DFT results

CdGeAs2 in Amm2, on the lattice of CdSiAs2
functional: HSE06
calculated bandgap: 0.00 eV
experiment: unstrained CdGeAs2 (chalcopyrite, I-42d): band gap 0.54 eV

CoAl2Si2 in C2/m
functional: r²SCAN
calculated bandgap: 0.00 eV

BiZn2Pd8 in No. 12
functional: r²SCAN
calculated bandgap: 0.00 eV

Al4Ni5Mo in No. 123, +1% biaxial strain in the (001) plane
functional: MVS
calculated bandgap: 0.00 eV

PtSn4-type Sn4Ir, +2% uniaxial strain along [001]
functional: r2SCAN+rVV10
calculated bandgap: 0.00 eV
experiment: unstrained Sn4Ir (I41/acd): band gap 0 eV (a metal, no gap)

rorisite (CaFCl) in No. 129, -1.2% biaxial strain in the (001) plane
functional: GW (G0W0 from LDA)
calculated bandgap: 8.92 eV

AlB5N3As3 in No. 38
functional: HSE06
calculated bandgap: 0.00 eV

ordered Ta0.2Nb0.8 in No. 87
functional: HSE06
calculated bandgap: 0.00 eV

FeNi2Te4 in C2/m
functional: MVS
calculated bandgap: 0.00 eV

TaK2Br6 in No. 225, +2.4% uniaxial strain along [110]
functional: MS0
calculated bandgap: 0.00 eV

TaCsAs2O8 in No. 12, -0.5% biaxial strain in the (010) plane
functional: LDA
calculated bandgap: 3.13 eV

GaSc5As6 in No. 123
functional: PBEsol
calculated bandgap: 0.00 eV

Sn3O4 (tritin tetroxide) in No. 14, +0.75% uniaxial strain along [001]
functional: B3LYP
calculated bandgap: 3.05 eV
experiment: Sn3O4 (P21/c): band gap 2.61 eV (nanostructure, diffuse reflectance)

ordered BiSbS0.5Te2.5 in No. 160, +2% uniaxial strain along [11-20]
functional: PBEsol0
calculated bandgap: 1.19 eV

Al4Ga2InSc3As10 in No. 5
functional: PBEsol
calculated bandgap: 0.86 eV

CaIrO3 (calcium iridate) in No. 182, at 4 GPa
functional: HSE06
calculated bandgap: 0.00 eV
experiment: CaIrO3 (post-perovskite, Cmcm) at ambient pressure: band gap 0.34 eV (resistivity)